According to the study of a defect (r2SCAN+rVV10, against HSE06's band edges), interstitial hydrogen in HgCd3Se8 (R-3, #148) has a mid-gap defect formation energy in the most favourable chemical-potential limit of 1.11 eV.
According to r2SCAN+rVV10, Sc3C2Cl (P-3m1, #164) has a mean atomic volume of 14.9 Å3/atom.
According to r2SCAN+rVV10, tetragonal BiOI (P4/nmm) has a mean atomic volume of 24.5 Å3/atom. In experiments on it, the volume is 24.16 Å³/atom (diffraction).
At the the study of doping limits (r2SCAN, against HSE06's band edges) level, Cu12Ga5Al7S24 (P1) shows a p-type dopability limit above the valence band edge of -0.20 eV and an E_CBM − E_pin for n-type doping of 1.15 eV.
At the r2SCAN+rVV10 level, the (011) surface of CsYCdSe3 (Cmcm) shows a surface energy γ of 0.49 J/m2.
At the r2SCAN level, Sc3Se4 (Cmmm, #65) shows a net spin moment of 0.00 μ_B/atom.
According to PBEsol, Zr7RhInAl (P4/mmm, #123) has a computed band gap of 0.00 eV.
At the r2SCAN level, Sc4In2N3 (R-3m, #166) shows a mean atomic volume of 15.4 Å3/atom.
At the r2SCAN level, K3BaW4O12 (Im-3m, #229) (remark: the magnetic order is undecided) shows a net spin moment of 0.02 μ_B/atom.
At the r2SCAN level, the (150) surface of C49 TiSi2 (Cmcm) shows a vacuum work function of 4.46 eV. As measured, TiSi2 (Fddd) has a work function of 4 eV (approximate mid-value of reported values).
At the r2SCAN level, a (0001) slab of Ti2NbN4 (P-3m1, #164) (remark: on (0001), O next to Ti, H to N) shows an energy of dissociatively adsorbed H2O with adjacent fragments, using the r²SCAN functional of -1.29 eV.
According to r2SCAN, La10Bi8O27 (P1, #1) has a net spin moment of 0.00 μ_B/atom.
According to r2SCAN, Zn2InGaO5 (P63/mmc, #194) has a D_calc of 6.22 g/cm³, an energy relative to the most stable decomposition products of 16 meV/atom and an atomisation energy per atom of 4.31 eV atom⁻¹.
At the r2SCAN, against HSE06's band edges level, interstitial chlorine in scheelite CaWO4 shows an E_C − E_D of 3.34 eV, an E_A − E_V of 2.34 eV and a deepest defect energy level (above the VBM or below the CBM, whichever is closer) of 2.34 eV.
According to r2SCAN, BaCu2O4 (I41/a, #88) has a bulk modulus B of 115 GPa.
At the HSE06 level, KAgSe (P63/mmc, #194) shows a computed minimum direct energy gap of 1.06 eV and a computed band gap with SOC of 1.01 eV.
According to HSE06, Sc2S3 (C2/m, #12) has a computed minimum direct energy gap of 2.34 eV. Experiment gives Sc2S3 (Fddd) a band gap of 2.8 eV.
At the r2SCAN+rVV10 level, a (10-12) slab of LiNiBi (P63/mmc, #194) (no spin) shows a vacuum work function of 4.04 eV.
At the r2SCAN level, ScRh2Si2 (I4/mmm, #139) shows a D_calc of 6.62 g/cm³, an energy relative to the most stable decomposition products of -43 meV/atom, an atomisation energy per atom of 5.94 eV atom⁻¹ and a density of states at the Fermi energy of 0.41 per eV per atom.
At the HSE06 level, NaGeB3O7 (Pna21, #33) shows a computed minimum direct energy gap of 6.54 eV and a computed band gap with SOC of 6.54 eV.
According to r2SCAN, a (110) slab of Ba3O(CO4) (I4/mcm, #140) has a surface energy γ of 0.65 J/m2.
According to r2SCAN, Cs2La2Ti3O10 (P21/c, #14) has a net spin moment of 0.00 μ_B/atom.
According to r2SCAN, against HSE06's band edges, C on N's site in CaSiN2 (Pbca) has an E_C − E_D of 3.81 eV, a dopant acceptor ionisation energy from the valence-band edge of 1.70 eV and a deepest defect energy level (above the VBM or below the CBM, whichever is closer) of 1.70 eV.
At the r2SCAN level, Cu2Mg3GeO6 (C2/m, #12) shows a mean atomic volume of 10.6 Å3/atom.
According to r2SCAN, a (120) slab of orthorhombic CoTe2 has a vacuum work function of 4.88 eV.
At the HSE06 level, WMoSe2S2 (P-6m2) shows a computed band gap of 1.25 eV. Experiment gives WMoSe2S2 (alloy, P63/mmc) an optical gap of 1.74 eV (nanostructure, UV-Vis absorbance).
According to r2SCAN, Lu3AlN (Pm-3m, #221) has a bulk modulus B of 106 GPa.
According to r2SCAN, a (010) slab of HfCu6Zn2Ga4 (Immm, #71) has a r2SCAN energy change on adsorption of NH3 without dissociation of -1.23 eV.
According to r2SCAN, LiZr2O2 (R-3m, #166) has a bulk modulus B of 115 GPa.
According to r2SCAN, a (111) slab of ZnRuN2 (I-42d, #122) has a surface energy γ of 1.19 J/m2.
At the HSE06 level, Ho8Ga15Sb (P-6m2, #187) shows a formation enthalpy of -0.70 eV atom⁻¹.
According to r2SCAN, a (100) slab of Sc2AsP (Fd-3m, #227) has a vacuum work function of 4.33 eV.